ScInN2 in R-3m, -1.5% uniaxial strain along [0001] by PET-MAD-S 1.6 (machine-learned potential) => atomic volume 12 A^3/atom
cubic Ag3Sb in Pm-3m, no. 221, under an applied pressure of 15 GPa by PW91 => atomic volume 18 A^3/atom [experiment: Ag3Sb (Pmm2) at ambient pressure: volume 18.93 Å³/atom (diffraction)]
SiGeN2F2 in Cmmm by LDA => atomic volume 10 A^3/atom
alpha-CsCl in Pm-3m, +0.5% biaxial strain in the (001) plane by revPBE => atomic volume 38 A^3/atom [experiment: unstrained CsCl (Pm-3m): volume 35.04 Å³/atom (diffraction)]
tetragonal ordered In0.5Ga0.25Al0.25As in P-4m2, no. 115 by SevenNet-l3i5 (machine-learned potential) => atomic volume 27 A^3/atom
matlockite-type SrFCl by PBEsol => atomic volume 19 A^3/atom [experiment: volume 19.74 Å³/atom (diffraction)]
Ge9Si in I-4m2 by GFN1-xTB (tight binding) => atomic volume 24 A^3/atom
monoclinic ScInSi2O7 in C2/c, no. 15 by SevenNet-0 (machine-learned potential) => atomic volume 12 A^3/atom
monoclinic ordered Zr0.5Ti0.5Si2 in C2/m, no. 12, -1.6% biaxial strain parallel to (100) by PET-MAD-S 1.6 (machine-learned potential) => atomic volume 15 A^3/atom
rhombohedral Ca3InNiO6 in R-3c, no. 167 by PBE+U => atomic volume 12 A^3/atom
monoclinic BaSc2ZrS4 in C2/m, no. 12, -0.75% biaxial strain parallel to (001) by MACE-MPA-0 (machine-learned potential) => atomic volume 22 A^3/atom
hexagonal HfSiO4 in P-6m2, no. 187, -1% biaxial strain parallel to (10-10) by r2SCAN+D3(BJ)-ATM => atomic volume 23 A^3/atom [experiment: unstrained HfSiO4 (I41/amd): volume 10.73 Å³/atom (diffraction)]